| crystal | space group | case | method | remark | result | observed |
|---|---|---|---|---|---|---|
| Ti₆CuGa₂ | P6̄2m | on the lattice of Sc6CuGa2 | PBEsol | - | density of states within about 0.2 eV of the Fermi level 1.444 states/eV per atom | - |
| Ge₃S₂Se₂Te₂ | P3m1 | - | rev-vdW-DF2 | - | density of states within about 0.2 eV of the Fermi level 0.501 states/eV per atom | - |
| Ti₃Ni₂Si₃Ge | Cm | on the lattice of Hf3Ni2Si3Ge | r²SCAN-L | - | density of states within about 0.2 eV of the Fermi level 0.598 states/eV per atom | - |
| La2Cr2CSi2 | I4/mmm | - | vdW-DF3-opt2 | - | density of states within about 0.2 eV of the Fermi level 0.894 states/eV per atom | - |
| ScAl2BP4 | Imm2 | - | N12 | - | density of states within about 0.2 eV of the Fermi level 0.238 states/eV per atom | - |
| Hf₂CrNi | P4/mmm | on the lattice of Hf2CrPt | PBEsol | - | density of states within about 0.2 eV of the Fermi level 1.048 states/eV per atom; mean Fermi velocity 2.978 10⁵ m/s; spin polarisation near the Fermi level -29.43 %; shear modulus (Hill average) 45.76 GPa; Young's modulus (Hill average) 121.5 GPa; elastic constant C11 185.2 GPa | - |
| ordered Ge₀.₈Si₀.₂C | Cm | +1% uniaxial strain along [010] | PBEsol | doubtful | density of states within about 0.2 eV of the Fermi level 0.123 states/eV per atom | - |
| Nb₂AlC MAX phase | - | +3.6% uniaxial strain along [11-20] | r2SCAN | - | density of states within about 0.2 eV of the Fermi level 0.378 states/eV per atom; energy relative to the unstrained cell 13.96 meV/atom; uniaxial stress, positive in tension 8.321 GPa | - |
| Ag2NiAu | P4/mmm | - | TPSS | doubtful: the average over energy may be far from the value at the Fermi level itself, and can even change the other way | density of states within about 0.2 eV of the Fermi level 0.647 states/eV per atom | - |
| V₄Mn₅ | I4/mmm | +4.5% shear strain between [001] and [100] | r2SCAN | - | density of states within about 0.2 eV of the Fermi level 0.851 states/eV per atom; energy relative to the unstrained cell 7.390 meV/atom; shear stress 4.495 GPa | - |
| Ta2W3Mo2 | R-3m | - | HSE12s | - | density of states within about 0.2 eV of the Fermi level 0.319 states/eV per atom | - |
| Co3Fe2Ni2 | Imm2 | at 15 GPa | HSE06 | - | density of states within about 0.2 eV of the Fermi level 0.390 states/eV per atom; spin polarisation near the Fermi level -49.59 %; largest spin moment on one atom 2.972 μB | - |
| RhPdAs | P6̄2m | +2% uniaxial strain along [0001] | r2SCAN | - | density of states within about 0.2 eV of the Fermi level 0.266 states/eV per atom; energy relative to the unstrained cell 2.272 meV/atom; uniaxial stress, positive in tension 2.583 GPa | - |
| Ti₂NiZn₅ | I4/mmm | -1% biaxial strain in the (110) plane | r²SCAN+rVV10 | - | density of states within about 0.2 eV of the Fermi level 0.653 states/eV per atom; energy relative to the unstrained cell 1.049 meV/atom; mean in-plane stress, positive in tension -1.206 GPa | - |
| Mg₂Ge | P6̄2m | - | LDA | - | density of states within about 0.2 eV of the Fermi level 0.226 states/eV per atom; energy relative to the Fm-3m structure 47.39 meV/atom | - |
| Heusler Co₂FeSi | - | - | r2SCAN | - | density of states within about 0.2 eV of the Fermi level 0.149 states/eV per atom; spin polarisation near the Fermi level 80.69 %; largest spin moment on one atom 3.184 μB | ordered moment 2.6 μB (L2_1 full Heusler, for Fe, 300 K, XMCD at L2) |
| Pb₂CuWO₆ | Fm3̄m | on the lattice of Pb2MnWO6 | PBEsol | - | density of states within about 0.2 eV of the Fermi level 0.203 states/eV per atom; spin polarisation near the Fermi level -94.42 %; largest spin moment on one atom 0.639 μB | - |
| IrCo₂PtSi₄ | Pmmm | - | LDA | - | density of states within about 0.2 eV of the Fermi level 0.771 states/eV per atom; largest spin moment on one atom 0.000 μB | - |
| B2 MnPd | Pm-3m | -1% biaxial strain in the (111) plane | r²SCAN+SOC | not the ground state | density of states within about 0.2 eV of the Fermi level 0.505 states/eV per atom; largest spin moment on one atom 4.088 μB; largest orbital moment on one atom, in size 0.025 μB | unstrained MnPd (CuAuI type, P4/mmm): ordered moment 4.4 μB (for Mn, 298 K, neutron diffraction) |
| LiMg2La | Fm-3m | - | GW (G₀W₀@PBEsol) | - | density of states within about 0.2 eV of the Fermi level 0.452 states/eV per atom; mean Fermi velocity 4.414 10⁵ m/s | - |
| NbIr₂ | Cmcm | on the lattice of CrIr2 | LDA | - | density of states within about 0.2 eV of the Fermi level 0.715 states/eV per atom | - |
| Cu₅Fe | Cmmm | - | r2SCAN | - | density of states within about 0.2 eV of the Fermi level 0.471 states/eV per atom; spin polarisation near the Fermi level -42.15 %; largest spin moment on one atom 3.117 μB | - |
| Ti3Cu4 | I4/mmm | -1.2% biaxial strain in the (001) plane | LDA | - | density of states within about 0.2 eV of the Fermi level 0.615 states/eV per atom; spin polarisation near the Fermi level -1.52 %; largest spin moment on one atom 0.172 μB | unstrained Ti3Cu4 (I4/mmm): ordered moment 0.17 μB (single crystal, for Ti, 5 K, single-crystal neutron diffraction) |
| NaUO₄ | R3̄m | +3.6% biaxial strain in the (0001) plane | HSE06 | - | density of states within about 0.2 eV of the Fermi level 0.183 states/eV per atom; energy relative to the unstrained cell 28.31 meV/atom; mean in-plane stress, positive in tension 8.812 GPa | - |